Crystal; Space group; Theory; Result; lab value
ordered Ga0.5Al0.5; I4/mmm; r²SCAN; "electron-phonon resistivity at 300 K along the direction of highest conductivity 6.17 uOhm cm; resistivity anisotropy ρ_max/ρ_min 1.31; phonon-limited resistivity at 77 K from the Ziman formula (r2SCAN) 1.14 uOhm cm; temperature coefficient of resistivity (TCR) due to electron-phonon scattering at 300 K, calculated with r2SCAN 0.36 % per K; r2SCAN Drude scattering time τ at 300 K 7.1 fs; r2SCAN plasma frequency 10.12 eV"; -
Ti2SiAs3; P-4m2; GGA-PBEsol; "electron-phonon resistivity at 300 K along the direction of highest conductivity 22.79 uOhm cm; resistivity anisotropy ρ_max/ρ_min 5.80; ρph(77 K) from Ziman's resistivity formula 4.02 uOhm cm; relative temperature coefficient of the electron-phonon resistivity, d(ln ρ)/dT, at 300 K 0.38 % per K; τ_Drude(300 K) 13.0 fs; DFT-PBEsol intraband plasma frequency 3.46 eV"; -
HfN; P63/mmc; r²SCAN; "electron-phonon resistivity at 300 K along the direction of highest conductivity 20.04 uOhm cm; resistivity anisotropy ρ_max/ρ_min 2.20; phonon-limited resistivity at 77 K from the Ziman formula (r2SCAN) 3.47 uOhm cm; temperature coefficient of resistivity (TCR) due to electron-phonon scattering at 300 K, calculated with r2SCAN 0.437 % per K; r2SCAN Drude scattering time τ at 300 K 24.2 fs; r2SCAN plasma frequency 2.53 eV"; HfN (Fm-3m): plasma energy = 7.3 eV (film, 295 K, Drude-Lorentz fit to published optical spectra)
Zr3YN4; Pm-3m; GGA-PBEsol; "electron-phonon resistivity at 300 K along the direction of highest conductivity 13.31 uOhm cm; resistivity anisotropy ρ_max/ρ_min 1.00; ρ(300 K) for 8 nm × 8 nm wire 20.9 uOhm cm"; -
ZrSiAs; P4/nmm; GGA-PBEsol; "electron-phonon resistivity at 300 K along the direction of highest conductivity 13.00 uOhm cm; resistivity anisotropy ρ_max/ρ_min 5.40; ρph(77 K) from Ziman's resistivity formula 2.19 uOhm cm; relative temperature coefficient of the electron-phonon resistivity, d(ln ρ)/dT, at 300 K 0.38 % per K; τ_Drude(300 K) 11.4 fs; DFT-PBEsol intraband plasma frequency 4.90 eV"; -
Ru2SrP2; I4/mmm; GGA-PBEsol; "electron-phonon resistivity at 300 K along the direction of highest conductivity 21.29 uOhm cm; resistivity anisotropy ρ_max/ρ_min 1.20; ρph(77 K) from Ziman's resistivity formula 3.73 uOhm cm; relative temperature coefficient of the electron-phonon resistivity, d(ln ρ)/dT, at 300 K 0.38 % per K; τ_Drude(300 K) 13.7 fs; DFT-PBEsol intraband plasma frequency 3.86 eV"; -
Ni2YSrP2; P63/mmc; r²SCAN; "electron-phonon resistivity at 300 K along the direction of highest conductivity 13.08 uOhm cm; resistivity anisotropy ρ_max/ρ_min 14.44; phonon-limited resistivity at 77 K from the Ziman formula (r2SCAN) 2.31 uOhm cm; temperature coefficient of resistivity (TCR) due to electron-phonon scattering at 300 K, calculated with r2SCAN 0.385 % per K; r2SCAN Drude scattering time τ at 300 K 17.9 fs; r2SCAN plasma frequency 3.79 eV"; -
Ni2CaSi; P63/mmc; GGA-PBEsol; "electron-phonon resistivity at 300 K along the direction of highest conductivity 8.06 uOhm cm; resistivity anisotropy ρ_max/ρ_min 5.35; ρph(77 K) from Ziman's resistivity formula 1.50 uOhm cm; relative temperature coefficient of the electron-phonon resistivity, d(ln ρ)/dT, at 300 K 0.37 % per K; τ_Drude(300 K) 14.2 fs; DFT-PBEsol intraband plasma frequency 5.59 eV"; -
InMg5; R32; r²SCAN; electron-phonon resistivity at 300 K along the direction of highest conductivity 6.73 uOhm cm; -
ZnPd2Ca2; Immm; GGA-PBEsol; "electron-phonon resistivity at 300 K along the direction of highest conductivity 5.89 uOhm cm; resistivity anisotropy ρ_max/ρ_min 1.81; ρph(77 K) from Ziman's resistivity formula 1.52 uOhm cm; relative temperature coefficient of the electron-phonon resistivity, d(ln ρ)/dT, at 300 K 0.35 % per K; τ_Drude(300 K) 22.5 fs; DFT-PBEsol intraband plasma frequency 5.11 eV"; -
CuSr; Cmcm; r²SCAN; "electron-phonon resistivity at 300 K along the direction of highest conductivity 9.62 uOhm cm; resistivity anisotropy ρ_max/ρ_min 2.49; phonon-limited resistivity at 77 K from the Ziman formula (r2SCAN) 2.94 uOhm cm; temperature coefficient of resistivity (TCR) due to electron-phonon scattering at 300 K, calculated with r2SCAN 0.34 % per K; r2SCAN Drude scattering time τ at 300 K 18.2 fs; r2SCAN plasma frequency 4.35 eV"; -
PtNiGe; P4/nmm; GGA-PBEsol; "electron-phonon resistivity at 300 K along the direction of highest conductivity 10.93 uOhm cm; resistivity anisotropy ρ_max/ρ_min 1.35; ρph(77 K) from Ziman's resistivity formula 2.42 uOhm cm; relative temperature coefficient of the electron-phonon resistivity, d(ln ρ)/dT, at 300 K 0.35 % per K; τ_Drude(300 K) 33.9 fs; DFT-PBEsol intraband plasma frequency 3.48 eV"; -